Computed values

Fe2Pt3Co [P4/mmm] by AM05 => mean density of states in a window of roughly ±0.4 eV centred on EF 0.981 states/eV per atom, DOS spin polarization near EF -52.39 %, maximum site-projected spin moment 2.918 μB
In2SeS [P2/m], 1 + 1 superlattice by hybrid DFT (HSE06) => mh* (harmonic average over directions) 0.511 mₑ, median of the optical transition energies 4.638 eV
ytterbium palladium antimonide (YbPdSb) [F-43m] by LAK => volume 24.9 Å³ per atom [experiment: volume 22.58 Å³/atom (diffraction)]
V2Ru3Ir3 [R-3m], 1 + 1 superlattice by DFT-LDA => mean density of states in a window of roughly ±0.4 eV centred on EF 0.847 states/eV per atom
SrCaTi2O6 [P4/mmm], 2 + 2 superlattice by HSE06+BSE => R at 589 nm 18.04 %, 589 nm refractive index 2.477
Li2Lu2Pd2SiGe [P3m1], 3 + 3 superlattice by TPSS => effective mass of electrons 0.33 mₑ
SbNbO4 [Cmc2_1] by hybrid DFT (HSE06) => median of the optical transition energies 7.888 eV
LiBa2CuO4 [P4/mmm] by RPA@r2SCAN => E_f -2.03 eV atom⁻¹
CrRu2Zn2 intermetallic [I4/mmm] by AM05 => mean density of states in a window of roughly ±0.4 eV centred on EF 0.834 states/eV per atom
barium palladium silver antimonide (BaPdAgSb2) [P4/nmm] by vdW-DF-cx (remark: doubtful: it includes the strain energy of another functional's geometry) => E_f -0.70 eV atom⁻¹
hafnium titanium tungsten nitride (HfTiW4N2) [P4mm], 1 + 1 superlattice by TPSS => mean density of states in a window of roughly ±0.4 eV centred on EF 0.579 states/eV per atom
chromium nitride (CrN) [Pnma] by DFT (r2SCAN) => 589 nm refractive index 3.294, 193 nm refractive index 2.472, imaginary part of the refractive index at 193 nm 2.242 [experiment: CrN (Fm-3m): refractive index 2.466 (film, at 564 nm)]
TaW3 intermetallic [Immm] by EAM (force field) => volume 16.3 Å³ per atom
titanium aluminum indium nitride (Ti2AlInN) [P2/m], 1 + 1 superlattice by DFT (r2SCAN) => volume 15.4 Å³ per atom
palladium copper antimonide (Pd3Cu2Sb) [Cmmm] by vdW-DF2 => mean density of states in a window of roughly ±0.4 eV centred on EF 0.357 states/eV per atom
lanthanum zinc aluminum germanide (LaZnAl2Ge) [I4mm] by DFT-LDA => computed E_gap 0.00 eV
calcium nickel copper germanide (Ca2Ni3CuGe2) [P3m1] by DFT (PBEsol) => elastic Debye temperature θD 348.8 K
CaLaCu2Si2Ge2 [Amm2], 1 + 1 superlattice by hybrid DFT (HSE06) => volume 19.0 Å³ per atom
Ti2Cu5Ni5 intermetallic [Pmmm], 1 + 1 superlattice by hybrid DFT (HSE06) => E_f -0.09 eV atom⁻¹
Heusler Co2MnGa [Fm-3m] by DFT-LDA => volume 10.9 Å³ per atom
BaSbO3 [C2/m] by hybrid DFT (HSE06) => E_f -2.07 eV atom⁻¹
MoNi3 intermetallic [P4/mmm] by OFR2 => volume 11.6 Å³ per atom [experiment: MoNi3 (Pmmn): volume 11.90 Å³/atom (diffraction)]
ZrTa3AlSn intermetallic [Amm2], 2 + 2 superlattice by DFT (PBEsol) => E_f -0.04 eV atom⁻¹
InSnCu2 intermetallic [P-3m1], 2 + 2 superlattice by DFT (PBEsol) => mean density of states in a window of roughly ±0.4 eV centred on EF 0.345 states/eV per atom